[GGA-PBEsol] GeSiCSn (R3m), (11-20) surface, 3.7 Å film: surface formation energy = 0.93 J m-2
[rev-vdW-DF2] rhombohedral graphite (C) (R-3m), substitutional nitrogen (NC), 1 in 32: lattice parameter a = 2.461 Å, c = 9.918 Å, average distance from the dopant site to its 3 nearest neighbors = 1.409 Å, volume change per atom = -1.019 %
[PBE+D3(BJ)] HfCl4 (P2/c): effective mass of electrons = 2.63 m_e
[PW91] Si2CN4 (Aea2): calculated Eg = 4.38 eV
[MACE-MPA-0 (machine-learned potential)] CoIrSi4 (R-3m): atomic volume = 14.3 Å3/atom
[GGA-PBE] CoMnSi(001) slab (Pnma), 13.6 Å film: work function φ = 3.93 eV
[GGA-PBE] Ni2GeSi(010) slab (Pmc21), 17.2 Å film: avg. NN distance rNN = 2.308 Å, extent of the slab's atomic coordinates along the surface normal = 15.71 Å, closest atom–atom distance = 2.229 Å
[r²SCAN] Zn3SnMg2S3Se3 (P31m): calculated Eg = 1.15 eV
[PBE+D3(BJ)] AuAl (P21/m), (100) surface, 6.4 Å film (remark: doubtful): density of states N(E) averaged over approximately EF ± 0.2 eV = 0.372 states/eV per atom
[r²SCAN] NiPtFe(11-20) slab (P3m1), 6.6 Å film: work function φ = 4.57 eV
[LAK] Ga2In3As5(100) slab (I-4m2), 4.3 Å film (remark: doubtful: it includes the strain energy of another functional's geometry): surface formation energy = 0.48 J m-2
[PET-MAD-S 1.6 (machine-learned potential)] ZnSnAs2 (P3m1): atomic volume = 25.5 Å3/atom [experimental value: ZnSnAs2 (I-42d): volume 25.04 Å³/atom (diffraction)]